Simulation summary

HgPbCd2STe3 (Pm, no. 6) by GGA-PBEsol -> ΔEf -0.3 eV atom⁻¹
HfHgLaP3 (P2_1/m, no. 11), in the LaHgHfAs3 lattice by HSE -> calculated band-gap energy 0.0 eV
Pb4SSeTe2 (Pmm2) by GGA-PBEsol -> lowest ω_opt(Γ) (< 0 if imaginary) -63.11 1/cm
TiIrGe (P-6m2), +1.5% uniaxial strain along [0001] by r²SCAN -> mean strain normal to the load axis -0.194 %
Zn3Hg2Cd3S8 (P3m1, no. 156), -3% biaxial strain parallel to (0001) by PET-MAD-S 1.6+D3(BJ) (machine-learned potential) -> strain energy per atom 13.23 meV per atom, mean biaxial stress (tension positive) -3.184 GPa
wurtzite aluminum antimonide (P6_3mc, no. 186) by TM -> atomic volume 29 Å³/atom; vs measured: AlSb (F-43m): volume = 28.86 Å³/atom (diffraction)
ordered Hg0.6Zn0.4Te (I-4m2, no. 119), -1.2% [001] uniaxial strain by DFT-LDA -> strain energy per atom 0.412 meV per atom, uniaxial normal stress (compression negative) -0.353 GPa
D022-GaMn3 (I4/mmm, no. 139), -1% [001] uniaxial strain by GGA-PBEsol -> atomic volume 12 Å³/atom
InPdSr (P-6m2, no. 187) by BLYP -> atomic volume 30 Å³/atom
ZnPb5S6 (P-3m1, no. 164) by SevenNet-l3i5 (machine-learned potential) -> ΔEf -0.5 eV atom⁻¹
AgAuYMg (F-43m, no. 216) by HSE (remark: doubtful: it includes the strain energy of another functional's geometry) -> ΔEf -0.6 eV atom⁻¹
LaHfRh2 (P4/mmm) by vdW-DF-cx -> atomic volume 19 Å³/atom